| Crystal | Space group | Case | Functional | Remark | Result | observed |
|---|---|---|---|---|---|---|
| cubic ScIrCoGe | F-43m, No. 216 | on the lattice of ScIrCoSn | r2SCAN | - | mean distance to the nearest neighbour 2.754 Å; mean distance from the Ge site to its 8 nearest neighbours 2.754 Å | - |
| tetragonal Ag3Zn2F7 | I4/mmm, No. 139 | at 16 GPa | r2SCAN | doubtful | hole mass (harmonic mean over directions) 3.064 m_e | - |
| monoclinic C2Br3N | P21/c, No. 14 | at 1.5 GPa | LDA | - | volume 21 Å³/atom | - |
| orthorhombic In3Al3PSb5 | Pmm2, No. 25 | - | PET-MAD-S 1.6 (machine-learned potential) | doubtful: it relaxed to a cell whose proportions differ from the given one's by over 8% | shear modulus (Hill average) 24.32 GPa; Young's modulus (Hill average) 63.11 GPa; Poisson's ratio (Hill average) 0.298; longitudinal speed of sound in a polycrystal 3.765 km/s; transverse speed of sound in a polycrystal 2.021 km/s; elastic Debye temperature 230.5 K | - |
| trigonal CdTiN2 | P3m1, No. 156 | on the lattice of ZnTiN2 | r2SCAN+rVV10 | - | hole mass (harmonic mean over directions) 0.427 m_e | - |
| tetragonal CoCu3In4 | P4/mmm, No. 123 | - | MACE-MPA-0 (machine-learned potential) | doubtful: it relaxed to a cell whose proportions differ from the given one's by over 8% | elastic constant C44 15.25 GPa; Poisson's ratio (Hill average) 0.440 | - |
| cubic Rb3RhH6 | Fm-3m, No. 225 | at 1.5 GPa | LMBJ | - | computed smallest direct gap 4.258 eV | - |
| hexagonal LuIrAl | P-62m, No. 189 | - | LDA | - | computed band gap 0.0 eV | - |
| trigonal Nb2TiWC4 | P3m1, No. 156 | - | r2SCAN | - | density of states within about 0.2 eV of the Fermi level 0.532 states/eV per atom | - |
| trigonal CaH2Te2 | P-3m1, No. 164 | - | r2SCAN | - | hole mass (harmonic mean over directions) 0.589 m_e | - |
| tetragonal CsCdCl2Br | P4/mmm, No. 123 | - | r2SCAN | - | shear modulus (Hill average) 16.15 GPa; Young's modulus (Hill average) 41.79 GPa; elastic constant C11 60.74 GPa; elastic constant C12 23.38 GPa; elastic constant C13 18.96 GPa | - |
| monoclinic LiC2S2 | C2/m, No. 12 | - | GW (G0W0@r2SCAN) | - | computed band gap 2.1 eV | - |
| tetragonal Na3AlF6 | I4/mmm, No. 139 | at 10 GPa | r2SCAN | - | volume 12 Å³/atom | Na3AlF6 (P21/c) at ambient pressure: volume 11.75 Å³/atom (diffraction) |
| NbMoGa6 | P4/mmm | - | LDA | - | computed band gap 0.0 eV | - |
| tetragonal HfTiRh6 | P4/mmm, No. 123 | +2.4% biaxial strain in the (001) plane | r2SCAN | - | strain normal to the (001) plane -2.382 % | - |
| rhombohedral WC2 | R-3m, No. 166 | - | r2SCAN+SOC | - | computed band gap 0.0 eV | - |
| rhombohedral BaCaBiBr | R-3m, No. 166 | -3% uniaxial strain along [1-100] | PBEsol | - | computed smallest direct gap 1.839 eV | - |
| trigonal Sc2CdGeO5 | P3m1, No. 156 | on the lattice of Sc2ZnGeO5 | rev-vdW-DF2 | - | median energy of the optical transitions 5.798 eV | - |
| VReSe4 | Cm | at 4 GPa | r2SCAN+D3(BJ) | - | volume 19 Å³/atom | - |
| orthorhombic Hf3ZrSb4O2 | Amm2, No. 38 | - | PBEsol | - | energy of formation -1.0 eV/atom | - |
| SnO2 | Fd-3m | -3.6% uniaxial strain along [110] | PBEsol | - | volume 15 Å³/atom | unstrained SnO2 (P42/mnm): volume 11.92 Å³/atom (diffraction) |
| D019 WCo3 | P63/mmc, No. 194 | -2.4% biaxial strain in the (0001) plane | HSEsol | doubtful | volume 11 Å³/atom | unstrained WCo3 (P63/mmc): volume 11.69 Å³/atom (diffraction) |
| tetragonal Ti2Rh2Co2ZnAl | P-4m2, No. 115 | - | r2SCAN | - | density of states within about 0.2 eV of the Fermi level 0.578 states/eV per atom; shear modulus (Hill average) 69.98 GPa; Young's modulus (Hill average) 188.6 GPa; elastic constant C11 331.3 GPa; elastic constant C12 102.2 GPa; elastic constant C13 183.2 GPa | - |
| cubic K2TaRuO6 | Fm-3m, No. 225 | - | MACE-MPA-0 (machine-learned potential) | not the ground state | bulk modulus 166 GPa | - |
| rhombohedral RbCoS2 | R-3m, No. 166 | - | PBEsol | - | bulk modulus 74 GPa | - |
| rhombohedral Rh3PtAl4 | R-3m, No. 166 | - | PET-OMat-S (machine-learned potential) | - | lowest optical phonon at the zone centre (negative if imaginary) 97.88 cm⁻¹ | - |
| cubic Mn7Sn | Fm-3m, No. 225 | - | PET-OMat-S (machine-learned potential) | - | energy of formation 0.1 eV/atom | - |
| tetragonal Pb4MnSe2Te3 | I4mm, No. 107 | -1.2% biaxial strain in the (001) plane | r2SCAN+rVV10 | not the ground state | computed band gap 0.5 eV | - |
| trigonal Nb3TiC2Ge2 | P3m1, No. 156 | - | PET-MAD-S 1.6 (machine-learned potential) | - | elastic constant C44 146.9 GPa; Poisson's ratio (Hill average) 0.291; longitudinal speed of sound in a polycrystal 6.175 km/s; transverse speed of sound in a polycrystal 3.354 km/s; elastic Debye temperature 462.4 K | - |
| monoclinic HfZrS3Se | Pm, No. 6 | - | vdW-DF2 | - | energy of formation -1.7 eV/atom | - |
| hexagonal LiSr2AgP2 | P-6m2, No. 187 | - | PBEsol | - | volume 22 Å³/atom | - |
| Ba2FeNbO6 | P4/mmm | P4/mmm order with 33% unlike pairs | PBEsol+DMFT | - | largest lasting moment of a d shell in the paramagnet 4.577 μB; largest instantaneous moment of a d shell 4.623 μB | - |